{"compound": "NiAs-type CuSn", "system": "+2% biaxial strain in the (0001) plane", "method": "HISS", "volume [Å³ per atom]": 19.3, "observed": "unstrained CuSn (P63/mmc): volume = 19.33 Å³/atom (diffraction)"}
{"compound": "cubic PdPtZrY", "space_group": "No. 216", "method": "vdW-DF2", "volume [Å³ per atom]": 21.6}
{"compound": "BiNbO4", "space_group": "C2/c", "method": "LC-ωPBE", "volume [Å³ per atom]": 12.9, "observed": "BiNbO4 (P-1): volume = 13.55 Å³/atom (diffraction)"}
{"compound": "rhombohedral Mg2Cd3Te5", "space_group": "No. 160", "method": "WC", "volume [Å³ per atom]": 34.2}
{"compound": "trigonal Be2MgN2", "space_group": "No. 164", "method": "DFT-r2SCAN", "volume [Å³ per atom]": 7.6, "observed": "volume = 7.70 Å³/atom (diffraction)"}
{"compound": "rhombohedral SnPbAg2Cl6", "space_group": "No. 146", "method": "DFT-HSE06", "volume [Å³ per atom]": 29.1}
{"compound": "cubic PdCuV6", "space_group": "No. 200", "method": "DFT-HSE06", "volume [Å³ per atom]": 13.1}
{"compound": "rhombohedral AlCuO2", "space_group": "No. 166", "method": "LAK", "volume [Å³ per atom]": 9.5, "observed": "volume = 10.04 Å³/atom (diffraction)"}
{"compound": "Ba2Nb2Se2OF2", "space_group": "I4/mmm", "method": "DFT-HSE06", "volume [Å³ per atom]": 19.5}
{"compound": "monoclinic Nb3LiO8", "space_group": "No. 8", "method": "DFT-PBEsol", "volume [Å³ per atom]": 13.2, "observed": "Nb3LiO8 (P21/c): volume = 11.39 Å³/atom (diffraction)"}
{"compound": "rhombohedral CuIrBa2", "space_group": "No. 160", "system": "-0.75% biaxial strain in the (0001) plane", "method": "PET-OMAD-S (machine-learned potential)", "volume [Å³ per atom]": 34.2}
{"compound": "monoclinic Zn6S5Te", "space_group": "No. 8", "method": "PET-OMat-S (machine-learned potential)", "volume [Å³ per atom]": 21.7}
{"compound": "Li2TlP", "space_group": "Fm-3m", "method": "DFT-r2SCAN", "volume [Å³ per atom]": 17.7}
{"compound": "orthorhombic Cr2MnMo6W3", "space_group": "No. 44", "method": "r²SCAN+rVV10", "volume [Å³ per atom]": 14.5}
{"compound": "cubic NbO", "space_group": "No. 221", "method": "DFT-HSE06", "volume [Å³ per atom]": 12.3, "observed": "volume = 12.44 Å³/atom (diffraction)"}
{"compound": "trigonal Ga3InP4", "space_group": "No. 156", "system": "-1.2% biaxial strain in the (10-10) plane", "method": "DFT-r2SCAN", "volume [Å³ per atom]": 21.2}
{"compound": "tetragonal Sr2SeTe", "space_group": "No. 123", "method": "vdW-DF2", "volume [Å³ per atom]": 36.6}
{"compound": "cubic CuScMg2", "space_group": "No. 216", "method": "AM05+SOC", "volume [Å³ per atom]": 18.4}
{"compound": "monoclinic BiRb2SbO4", "space_group": "No. 5", "system": "+3% uniaxial strain along [100]", "method": "CHGNet 0.3.0+D3(BJ) (machine-learned potential)", "volume [Å³ per atom]": 20.8}
{"compound": "trigonal AlGa2In3N6", "space_group": "No. 156", "method": "PET-MAD-S 1.6 (machine-learned potential)", "volume [Å³ per atom]": 13.3}
{"compound": "Sc2Te", "space_group": "I4/mmm", "method": "HISS", "volume [Å³ per atom]": 22.4}
{"compound": "tetragonal CeTeCl", "space_group": "No. 129", "method": "DFT-r2SCAN", "volume [Å³ per atom]": 28.0}
{"compound": "tetragonal Al2Ru3W", "space_group": "No. 123", "system": "+1% biaxial strain in the (100) plane", "method": "PET-OMat-S (machine-learned potential)", "volume [Å³ per atom]": 14.2}
{"compound": "LuScSe2O6F2", "space_group": "Pm", "method": "SevenNet-l3i5 (machine-learned potential)", "volume [Å³ per atom]": 15.5}